First-principles data

With DFT (PBEsol), we obtain for CaS₃Sn₂ (P3̄m1, #164) an average volume per atom of 23.6 A^3/atom. With r2SCAN meta-GGA, we obtain for Co₂MoNiSi₅ (Cm, #8) ([001] axis strained uniaxially by -0.5%) an average volume per atom of 13.2 A^3/atom. Calculations on AlCaLaSn (Amm2, #38) with HSE06 hybrid DFT yield an average volume per atom of 30.2 A^3/atom. With SevenNet-l3i5 (machine-learned potential), we obtain for URh2Si2 (I4/mmm) (+3.6% biaxial strain in the (110) plane) an average volume per atom of 17.1 A^3/atom. Experimentally, unstrained URh2Si2 (I4/mmm) has a volume of 15.94 Å³/atom (diffraction). With HISS, we obtain for GaN₂Ti₃ (P6₃/mmc, #194) an average volume per atom of 11.4 A^3/atom. Calculations on Ba4CuPdSi6 (Fmm2) with DFT (PBEsol) yield an average volume per atom of 24.6 A^3/atom. With PET-OMAD-S (machine-learned potential), we obtain for AlAuCuInTe₄ (I4̄, #82) (+1.6% equibiaxial strain in (110)) an average volume per atom of 30.2 A^3/atom. Calculations on HfMoTe₆V (P3m1, #156) with rev-vdW-DF2 yield an average volume per atom of 26.3 A^3/atom. With MACE-MPA-0 (machine-learned potential), we obtain for Fe7Al (I4/mmm) (+3.6% biaxial strain in the (001) plane) an average volume per atom of 12.3 A^3/atom. Calculations on CoGeMn (P6₃/mmc, #194) with r2SCAN meta-GGA (remark: doubtful) yield an average volume per atom of 12.7 A^3/atom. With DFT (PBEsol), we obtain for S₂Sb₂Se (Immm, #71) an average volume per atom of 26.4 A^3/atom. With SevenNet-l3i5 (machine-learned potential), we obtain for Ti2TaSn (P42/mmc) (-1% biaxial strain in the (001) plane) an average volume per atom of 18.1 A^3/atom. Calculations on Bi₂GaSn (Fm3̄m, #225) with DFT (PBEsol) yield an average volume per atom of 26.4 A^3/atom. Calculations on Cd₂HgS₃ (P3m1, #156) with DFT-LDA yield an average volume per atom of 24.1 A^3/atom. Calculations on HfTi3Se8 (C2/m) (at 0.5 GPa) with r2SCAN meta-GGA yield an average volume per atom of 22.5 A^3/atom. Calculations on Sb₂SnZn (I4̄2d, #122) ([100] axis strained uniaxially by +1.5%) with vdW-DF-C09 yield an average volume per atom of 32.1 A^3/atom. With DFT (PBEsol), we obtain for Mn2FeAl5 (Amm2) an average volume per atom of 13.2 A^3/atom. Calculations on CdGeMn (P4/nmm, #129) with HSE06 hybrid DFT yield an average volume per atom of 19.6 A^3/atom. With PET-OMat-S (machine-learned potential), we obtain for Cu₁₂NbTi₂ (I4/m, #87) (at a pressure of 10 GPa) an average volume per atom of 12.1 A^3/atom. With r2SCAN meta-GGA, we obtain for BaGa2GeO6 (R3) (R3 order with 33% unlike pairs) an average volume per atom of 14.3 A^3/atom. With DFT (PBEsol), we obtain for GdNaS₂ (R3̄m, #166) an average volume per atom of 22.6 A^3/atom. As measured, it has a volume of 23.11 Å³/atom (304 K, diffraction). With rev-vdW-DF2, we obtain for C₂GePb (P3m1, #156) an average volume per atom of 15.5 A^3/atom. Calculations on Nb2P3 (C2/m) with DFT (PBEsol) yield an average volume per atom of 16.9 A^3/atom. With SevenNet-0 (machine-learned potential), we obtain for CrIrO₆Tl (P312, #149) an average volume per atom of 12.4 A^3/atom. Calculations on In₄LiMgSr₆ (C2/m, #12) ([100] axis strained uniaxially by -0.5%) with r2SCAN meta-GGA yield an average volume per atom of 34.2 A^3/atom. With r2SCAN meta-GGA, we obtain for CuMgSTe (P4/mmm, #123) (at a pressure of 1.5 GPa) an average volume per atom of 19.5 A^3/atom. With HSE06 hybrid DFT, we obtain for Al₃CoHfNi₂Zr₂ (Amm2, #38) (+2% equibiaxial strain in (001)) an average volume per atom of 15.9 A^3/atom. Calculations on AsCu₃S₄ (Pmm2, #25) with r2SCAN meta-GGA yield an average volume per atom of 18.3 A^3/atom. When AsCu3S4 (Pmn21) is measured, the volume is 18.27 Å³/atom (diffraction). Calculations on SSb₄Sc₅ (I4/m, #87) with SOGGA yield an average volume per atom of 22.7 A^3/atom. With DFT (PBEsol), we obtain for Al₃Fe₂NiU₃ (P6̄2m, #189) (remark: doubtful) an average volume per atom of 16.1 A^3/atom. Calculations on AgAl₄Ni₃ (P4̄m2, #115) with r2SCAN meta-GGA yield an average volume per atom of 13.2 A^3/atom. With DFT (PBEsol), we obtain for AgCuGeTe₄Zn (I4̄, #82) (+2% equibiaxial strain in (001)) an average volume per atom of 28.4 A^3/atom.